{"compound": "orthorhombic ordered WGe0.5Si1.5", "space_group": "Amm2, #38", "method": "DFT (PBEsol)", "lattice parameter along the a axis [Å]": 4.571, "b-axis lattice constant [Å]": 4.572, "cell parameter along the c axis [Å]": 7.917, "ρ [g/cm^3]": 10.53, "mean NN distance [Å]": 2.611, "min. internuclear distance [Å]": 2.591}
{"compound": "BiSbS3", "space_group": "R3m", "system": "sheet, 1 layer", "method": "DFT (LDA)", "cleavage energy Ecl [J/m²]": 0.22}
{"compound": "monoclinic MgZn2Cd3O6", "space_group": "Cm, #8", "method": "DFT (PBEsol)", "Zn–neighbour distance averaged over the 4 closest atoms [Å]": 1.988, "Cd–neighbour distance averaged over the 4 closest atoms [Å]": 2.200}
{"compound": "NiAl2", "space_group": "C2/m", "system": "(100) surface, 12.6 Å film", "method": "PET-OMat-S (machine-learned potential)", "specific surface energy [J/m²]": 1.39}
{"compound": "monoclinic Mo7CrN8", "space_group": "Cm, #8", "system": "F on the N site (FN) (site 5 of 6), 1 in 16", "method": "DFT (r2SCAN)", "average DOS within approximately ±0.4 eV of the Fermi level [states/eV per atom]": 0.361, "spin polarization near the Fermi level [%]": 0.67, "total spin magnetic moment of the cell [μ_B]": 2.05, "highest spin moment of any atom [μ_B]": 1.929}
{"compound": "fluorite calcium fluoride", "system": "(1 1 1) facet, 9.4 Å film", "method": "DFT (PBE)", "calculated direct gap Eg,dir [eV]": 6.915, "observed": "bulk CaF2 (Fm-3m): smallest direct gap = 12.1 eV (far-UV reflectance)"}
{"compound": "hexagonal Y3SiF5", "space_group": "P-62m, #189", "system": "neutral F vacancy defect (VF) (2-fold site), 27-atom cell", "method": "DFT (LDA)", "remark": "doubtful", "total spin magnetic moment of the cell [μ_B]": 0.112, "highest spin moment of any atom [μ_B]": 0.028}
{"compound": "monoclinic Mg2GeSnN4", "space_group": "Pc, #7", "method": "DFT (PBE)", "ρ [g/cm^3]": 4.669, "mean NN distance [Å]": 1.959, "lattice parameter along the a axis [Å]": 5.382, "b-axis lattice constant [Å]": 5.763, "cell parameter along the c axis [Å]": 8.653, "conventional unit-cell parameter β [degrees]": 128.3}
{"compound": "tetragonal IrCo2Ga3", "space_group": "P4/mmm, #123", "method": "PET-OMat-S (machine-learned potential)", "cell volume per atom [Å³ per atom]": 12.8}
{"compound": "α-Sr2CrO4", "space_group": "I4/mmm, #139", "system": "(0 0 1) facet, 18.8 Å film", "method": "DFT (PBEsol)", "specific surface energy [J/m²]": 0.65}
{"compound": "omega-phase titanium", "system": "(10-10) facet, 6.6 Å film", "method": "DFT (PBEsol)", "work function [eV]": 3.64, "observed": "Ti (P63/mmc): work function = 4.3 eV"}
{"compound": "rhombohedral ordered GaP0.6As0.4", "space_group": "R3m, #160", "system": "(11-20) facet, 4.0 Å film", "method": "PBE0", "calculated direct gap Eg,dir [eV]": 3.332, "observed": "GaP0.6As0.4 (alloy, F-43m): smallest direct gap = 2.16 eV (polycrystal, 1e+17 carriers per cm³, 300 K, electroreflectance)"}
{"compound": "tetragonal ScInAl2N4", "space_group": "I-4, #82", "system": "Pb on the In site (PbIn), under -1% of biaxial strain in the (001) plane, 1 in 4", "method": "DFT (PBEsol)", "remark": "doubtful", "total spin magnetic moment of the cell [μ_B]": 0.103, "highest spin moment of any atom [μ_B]": 0.018}
{"compound": "rhombohedral InAlPAs", "space_group": "R3m, #160", "method": "DFT (PBEsol)", "lattice parameter along the a axis [Å]": 4.084, "cell parameter along the c axis [Å]": 40.03}
{"compound": "titanium nitride (TiN)", "method": "SevenNet-l3i5 (machine-learned potential)", "isotropic shear modulus μ (Hill approximation) [GPa]": 140.2, "Hill-averaged Young's modulus [GPa]": 362.3, "elastic constant C11 [GPa]": 509.5, "elastic constant C12 [GPa]": 180.5, "elastic constant C44 [GPa]": 126.0, "Poisson's ratio (Voigt–Reuss–Hill average)": 0.292, "observed": "shear modulus = 173 GPa (Brillouin scattering), Young's modulus = 350 GPa, C11 = 631 GPa (cubic), C12 = 165 GPa (cubic), C44 = 163 GPa (cubic), Poisson's ratio = 0.19 (cubic)"}
{"compound": "pretulite (scandium phosphate)", "system": "(1 1 0) facet, 7.0 Å film", "method": "r2SCAN+rVV10", "electron affinity χ [eV]": 3.46}
{"compound": "tetragonal Ca2ZrTiO6", "space_group": "I4/m, #87", "method": "DFT (LDA)", "cell volume per atom [Å³ per atom]": 11.7}
{"compound": "Ni3Fe", "space_group": "I4/mmm", "system": "(100) surface, 3.5 Å film", "method": "DFT (PBEsol)", "total magnetic moment per atom [μ_B/atom]": 1.28}
{"compound": "monoclinic HfTi2", "space_group": "C2/m, #12", "system": "(1 0 0) facet, 10.6 Å film", "method": "DFT (PBE)", "average DOS within approximately ±0.2 eV of the Fermi level [states/eV per atom]": 1.387}
{"compound": "monoclinic Ba2SrHf3O9", "space_group": "P2/m, #10", "system": "neutral Hf vacancy defect (VHf) (site 1 of 2), 30-atom cell", "method": "DFT (PBEsol)", "highest spin moment of any atom [μ_B]": 0.432}
{"compound": "cobalt blue (CoAl2O4)", "system": "Mn on the Co site (MnCo), 1 in 4", "method": "hybrid DFT (HSE06)", "calculated widest gap in the density of states around EF [eV]": 4.756, "calculated HOMO-LUMO energy gap ΔEHL [eV]": 4.756, "total spin magnetic moment of the cell [μ_B]": 2, "highest spin moment of any atom [μ_B]": 4.495, "observed": "CoAl2O4 (Fd-3m): band gap = 3.9 eV (powder, nanostructure, diffuse reflectance)"}
{"compound": "orthorhombic Ag6SnSb", "space_group": "Pmm2, #25", "method": "DFT (PBE)", "lattice parameter along the a axis [Å]": 4.841, "b-axis lattice constant [Å]": 6.094, "cell parameter along the c axis [Å]": 5.337}
{"compound": "trigonal Au2CuSn3", "space_group": "P-3m1, #164", "method": "DFT (PBEsol)", "remark": "without LO-TO splitting", "maximum zone-center phonon frequency (no LO-TO splitting) [cm^-1]": 214}
{"compound": "trigonal WSSe", "space_group": "P3m1, #156", "system": "P on the S site (PS) (site 1 of 4), 1 in 16", "method": "GFN1-xTB (tight binding)", "calculated widest gap in the density of states around EF [eV]": 0.826, "calculated HOMO-LUMO energy gap ΔEHL [eV]": 0.000, "observed": "WSSe (P3m1): optical gap = 1.89 eV (film, 1 layer, 4 K, reflectance contrast and photoluminescence)"}